DFT results

ordered HgSe0.25S0.25Te0.5 [P4/mmm, tetragonal] by r2SCAN+rVV10 → formation energy per atom -0.06 eV atom⁻¹
Au5Ni3 [P4mm, tetragonal] by PET-OMat-S (machine-learned potential) → V/N 15.2 Å³ per atom
GeLiO5Ta [C2/c, monoclinic], +1.2% strain applied along the [010] axis by PBEsol (remark: doubtful) → directional harmonic mean hole mass ⟨1/m_h*⟩⁻¹ 3.559 m_e
Nb2SnMoS8, sheet, +3.2% uniaxial strain along a shortest lattice vector, other dimensions held by PBE → density of states N(E) averaged over approximately E_F ± 0.2 eV 0.420 states/eV per atom, E_strain 7.284 meV/atom, uniaxial stress (tension positive) 2.231 N/m
CaF2 [Fm-3m, cubic] by GLLB-SC → electron effective mass 0.62 m_e
SiO2 [P6222], +2% uniaxial strain along [0001], other dimensions held by PET-OMAD-S (machine-learned potential) → E_strain 3.272 meV/atom, axial stress under uniaxial loading (tensile positive) 3.760 GPa
Ga2LaPd [Cmmm, orthorhombic] by PBE+rVV10L (remark: doubtful: it includes the strain energy of another functional's geometry) → formation energy per atom -0.76 eV atom⁻¹
Sr2LaTaO6 [Pmm2] by SevenNet-0 (machine-learned potential) → wavenumber of the lowest-lying optical phonon at the Brillouin zone centre (negative if imaginary) -59.00 cm⁻¹
Ba2O3Zn [C2/c, monoclinic] by PBEsol → V/N 17.0 Å³ per atom [measured: volume = 17.36 Å³/atom (diffraction)]
Y6ScGaN8 [P2/m] by LAK (remark: doubtful: it includes the strain energy of another functional's geometry) → formation energy per atom -1.62 eV atom⁻¹
hcp Cu, biaxial ε_∥ = -2%, (0001) plane by PBE → density of states N(E) averaged over approximately E_F ± 0.2 eV 0.321 states/eV per atom, ⟨v_F⟩ 10.15 10⁵ m/s, E_strain 10.46 meV/atom, average in-plane stress (tensile positive) -7.247 GPa
As2Be2Ca [P-3m1, trigonal] by GW (G0W0@PBE) → computed direct band gap 2.376 eV
α-AlLiO2 [R-3m, rhombohedral], +2% biaxial strain parallel to (0001), zero out-of-plane strain by PBE (remark: without LO-TO splitting) → highest optical phonon frequency at Γ 678 cm⁻¹
Be2CCaS [P3m1, trigonal], biaxial ε_∥ = +2.4%, (0001) plane by SevenNet-l3i5 (machine-learned potential) → V/N 13.5 Å³ per atom
KAg2PS4 [I-42m], on the lattice of KAg2SbS4 by PBE (remark: without LO-TO splitting) → highest optical phonon frequency at Γ 460 cm⁻¹
ordered AlP0.5Sb0.5 [P-4m2, tetragonal], +2.4% strain applied along the [100] axis by PBE (remark: without LO-TO splitting) → highest optical phonon frequency at Γ 372 cm⁻¹
cubic BaZrO3 [Pm-3m], +4.5% biaxial strain in the (001) plane by PBE → calculated density 5.652 g/cc, mean distance to the closest neighbouring atom 2.321 Å, min. Zr–1NN distance 2.073 Å, longest Zr–neighbour distance in the first coordination sphere 2.213 Å, strain along the (001) plane normal -2.121 % [measured: unstrained BaZrO3 (Pm-3m): density = 6.26 g/cm³ (pycnometry)]
N2Se2VW [P4/mmm, tetragonal], biaxial ε_∥ = +3%, (001) plane by LDA (remark: doubtful: the average over energy may be far from the value at the Fermi level itself, and can even change the other way) → density of states N(E) averaged over approximately E_F ± 0.2 eV 0.758 states/eV per atom, spin polarisation of the electronic states near the Fermi level 7.76 %
cubic BiNa3 by PBE+D3(BJ) → formation energy per atom -0.38 eV atom⁻¹ [measured: BiNa3 (P63/mmc): formation enthalpy = -0.46 eV/atom (powder, experimental enthalpy quoted from thermochemical tables)]
ordered Zr0.5Ti0.5Si2 [Amm2, orthorhombic], biaxial ε_∥ = +2%, (001) plane by PET-MAD-S 1.6 (machine-learned potential) → E_strain 10.96 meV/atom, average in-plane stress (tensile positive) 5.512 GPa
GeHf5N8 [Pm, monoclinic] by PBEsol (remark: doubtful) → directional harmonic mean hole mass ⟨1/m_h*⟩⁻¹ 1.757 m_e
M'-YTaO4 [P2/c], +1% biaxial strain in the (010) plane by PBE → V/N 12.7 Å³ per atom [measured: unstrained YTaO4 (P2/c): volume = 12.21 Å³/atom (diffraction)]
ordered WS1.75Se0.25 [Pm, monoclinic], biaxial ε_∥ = -0.8%, (001) plane by HSE06@PBE → computed direct band gap 1.798 eV
h-MgO [P63/mmc, hexagonal] by r2SCAN (remark: without LO-TO splitting) → highest optical phonon frequency at Γ 554 cm⁻¹ [measured: MgO (rocksalt, Fm-3m): highest zone-centre phonon = 396 cm⁻¹ (single crystal, 300 K, infrared spectroscopic ellipsometry)]
AgBr3Cu2 [Cmcm, orthorhombic] by PBE → computed band gap 0.77 eV
ordered Sn0.5Si0.5O2 [Cmmm, orthorhombic], biaxial ε_∥ = +1.6%, (100) plane by PBE → a-axis length 6.280 Å, b 6.611 Å, lattice constant c 3.028 Å, calculated density 5.569 g/cc, mean distance to the closest neighbouring atom 1.861 Å, min. Sn–1NN distance 2.043 Å
Cs2PbCdBr6 [Pmm2], +2.4% uniaxial strain along [010] by LDA → longest Pb–neighbour distance in the first coordination sphere 2.983 Å, average Poisson strain -0.499 %
Na2O3Si [Cmc21, orthorhombic], biaxial ε_∥ = +1.2%, (010) plane by GLLB-SC (remark: doubtful) → directional harmonic mean hole mass ⟨1/m_h*⟩⁻¹ 3.543 m_e
BP [R-3m, rhombohedral] by PBE → computed direct band gap 2.434 eV [measured: BP (F-43m): smallest direct gap = 4.25 eV (film, photo- and electroreflectance)]
Ag3InLi4S4 [P-43m, cubic] by MACE-MPA-0 (machine-learned potential) (remark: without LO-TO splitting) → highest optical phonon frequency at Γ 290 cm⁻¹
HfSe8V3 [P1, triclinic] by PBE → formation energy per atom -0.66 eV atom⁻¹
1T-Se2Sn [P-3m1, trigonal], P = 2 GPa by PBE+D3(BJ) → relative change in volume ΔV/V_0 -5.232 %